Computed values

At the LAK level, CoBC (P-6m2) shows a theoretical electronic band gap of 0.00 eV.

According to HSE03, In$_2$GaAlSb$_4$ (P3m1) ((0001) plane strained biaxially by +2.4%) has a theoretical electronic band gap of 0.00 eV.

According to GFN1-xTB (tight binding), WMo3S6Se2 (Pmm2) (+1.2% shear strain between [100] and [001]) (remark: doubtful: it relaxed to a cell whose proportions differ from the given one's by over 8%) has a theoretical electronic band gap of 1.18 eV.

At the PBE0@PBE level, C (Fd-3m) shows a theoretical electronic band gap of 5.88 eV. In experiments on it, the band gap is 5.4 eV (diamond, 0 K).

At the HSE03 level, ε-iron monosilicide (P2<sub>1</sub>3, No. 198) (+1.6% [111] uniaxial strain) (remark: doubtful: the step to a band edge, which was taken from another method's bands, may not hold here) shows a theoretical electronic band gap of 1.12 eV. When unstrained FeSi (cubic, P213) is measured, the band gap is 0.06 eV (single crystal, electrical resistivity).

At the HSE06@PBE level, a nanosheet of boron monoarsenide shows a theoretical electronic band gap of 1.20 eV.

At the HSE06@PBE level, GeSi<sub>5</sub>N<sub>8</sub> (Pm, No. 6) ((001)-plane biaxial strain: -1.6%) shows a theoretical electronic band gap of 5.72 eV.

At the HSE06@PBE level, B1 gallium mononitride shows a theoretical electronic band gap of 1.38 eV. In experiments on GaN (phase not stated), the band gap is 3.4 eV (direct, approximate).